compound; symmetry; case; theory; volume per atom [Å³/atom]; lab value
tetragonal CoCs₃Br₅; I4/mcm; biaxially strained by +1% in the (001) plane; SevenNet-0 (machine-learned potential); 42.0; unstrained CoCs3Br5 (I4/mcm): volume 37.39 Å³/atom (diffraction)